Simulation summary

With hybrid DFT (HSE06), we obtain for AlYCaO4 (I4mm) a calculated smallest direct gap of 5.75 eV.

With HSE06+MBD-FI (on r2SCAN+D4's structures), we obtain for Sb4As2Te3 (P-3m1) (scheme: MBD-FI, parts: layers) a HSE06 exfoliation energy per unit area with many-body dispersion (MBD-FI) of 17.1 meV/Å^2.

Calculations on Rh2Y3Sb3(01-15) (R-3m) with DFT (r2SCAN) yield a surface energy γ of 1.1 J m⁻².

Calculations on the (10-10) surface of ZrN (P63/mmc) with DFT (r2SCAN) yield a workfunction of 3.6 eV. When ZrN (Fm-3m) is measured, the work function is 3.9 eV.

With DFT (r2SCAN), we obtain for Mn2VC (Pnma) a bulk modulus of 155 GPa.

With DFT (PBEsol), we obtain for InPdTi2 (I4/mmm) a volumetric mass density of 7.92 g/cm^3, a decomposition energy (negative if stable) of 40 meV per atom and a total DOS at the Fermi energy of 1.16 per eV per atom.

Calculations on NiYCaF7 (P21) with r2SCAN+U yield a V/N of 13 Å^3/atom.

With r2SCAN+U, we obtain for FeO (C2/c) a spin-spiral stabilization energy relative to the most stable collinear configuration of 0.0 meV per magnetic atom, a portion of the energy cost of twisting the magnetic order offset by frustrated couplings of 10 %, a deviation from collinearity of the nearest mutually rotated spins in the spin spiral of 0.00 ° and a spin-spiral rotation angle per unit length of 0 ° per nm.

With r2SCAN+U+rVV10, we obtain for Ni2CuBiO6 (R3) a ΔEf of -1.0 eV/atom.

Calculations on WSi (P4/nmm) with DFT (r2SCAN) yield a ΔEf of -0.2 eV/atom.

Calculations on FeTh (P21/m) with DFT (PBEsol) yield a G of 21 GPa and a modulus of elasticity of 59 GPa.

Calculations on GdIn2O4 (R3m) with DFT (r2SCAN) yield a ΔEf of -2.4 eV/atom.

With DFT (r2SCAN), we obtain for Mn5Nb4Li6H30(101) (I4) a surface energy γ of 0.5 J m⁻².

With the learned potential PET-MAD, at its own relaxed structure and not DFT's, we obtain for Al3NTe3 (C2221) a V0 (MLIP-relaxed structure) of 23.48 Å^3/atom, a MLIP formation energy (MLIP-relaxed structures) of -0.582 eV/atom and a formation energy with respect to competing phases, with relaxations and energies from the same ML interatomic potential of 291 meV per atom.

Calculations on HfNbO4 (I41md) with DFT (PBEsol) yield a net spin moment of 0.2 Bohr magnetons per atom.

With r2SCAN+U+rVV10, we obtain for Fe2Bi2O5 (P-1) a V/N of 14 Å^3/atom.

With r2SCAN+rVV10, we obtain for PdS2 (P2/m) (spin polarisation off) a V/N of 20 Å^3/atom. Experiment gives PdS2 (Pbca) a volume of 18.99 Å³/atom (diffraction).

Calculations on Fe2Y2C (R-3m) (double counting: fixed, bands: r2scan, kelvin: 600) with r2SCAN+DMFT at 600 K with a fixed double counting yield a magnetic-ion character at the poorer band edge in DMFT, set to 0 if gapless or if a wide band determines the gap of 0.00 %.

Calculations on RhFeSi (Pnma) with DFT (r2SCAN) (remark: the magnetic order is undecided) yield a net spin moment of 0.0 Bohr magnetons per atom.

Calculations on corundum-type Ti2O3 (R-3c) with DFT (r2SCAN) yield a volumetric mass density of 4.63 g/cm^3, a decomposition energy (negative if stable) of -21 meV per atom and a cohesive energy (E_coh) of 6.74 eV/atom. When it is measured, the density is 4486 kg/m³ (corundum, calculated density) and the cohesive energy is 6.666 eV per atom.

With DFT (r2SCAN), we obtain for GaYO2 (Pmmn) a net spin moment of 0.0 Bohr magnetons per atom.

Calculations on PtVO2 (Cmc21) with r2SCAN+U (remark: the magnetic order is undecided) yield a maximum magnetic moment on an individual atom of 1.14 μB, a magnetization of 0.27 T, an absolute value of the spin polarization at EF of 35 % and an energy of the lowest non-ferromagnetic order relative to the ferromagnetic state of 0.0 meV per magnetic atom.

With DFT (r2SCAN), we obtain for Li2BaGe (Pmmn) a volumetric mass density of 3.70 g/cm^3, a decomposition energy (negative if stable) of -22 meV per atom, a cohesive energy (E_coh) of 2.74 eV/atom and a total DOS at the Fermi energy of 0.08 per eV per atom.

With DFT (r2SCAN), we obtain for MgGd2O4 (Fd-3m) a volumetric mass density of 6.40 g/cm^3, a decomposition energy (negative if stable) of 227 meV per atom and a cohesive energy (E_coh) of 6.30 eV/atom.

Calculations on Pt3Ge2 (Pnma) with DFT (r2SCAN) yield a net spin moment of 0.0 Bohr magnetons per atom.

With DFT (r2SCAN), we obtain for Sc8MgK10GeS20(010) (P2/m) (remark: may be polar) a surface energy γ of 0.4 J m⁻².

Calculations on CsLiMg3Co8Si16O40F8 (C2/m) with r2SCAN+U+rVV10 yield a G of 29 GPa and a modulus of elasticity of 74 GPa.

Calculations on TiWSn2 (C2/m) with DFT (r2SCAN) yield a V/N of 21 Å^3/atom.

With DFT (r2SCAN), we obtain for NiMnY2 (I41md) a net spin moment of 0.0 Bohr magnetons per atom.

With r2SCAN+rVV10, we obtain for ordered CdTe0.5S0.5(102) (I-42d) a surface energy γ of 0.5 J m⁻².

With DFT (r2SCAN), we obtain for Cu3InO3 (P-1) a volumetric mass density of 6.79 g/cm^3, a decomposition energy (negative if stable) of 90 meV per atom and a cohesive energy (E_coh) of 4.13 eV/atom.

Calculations on AlSc2La3O9 (P-3c1) with hybrid DFT (HSE06) yield a calculated smallest direct gap of 6.05 eV.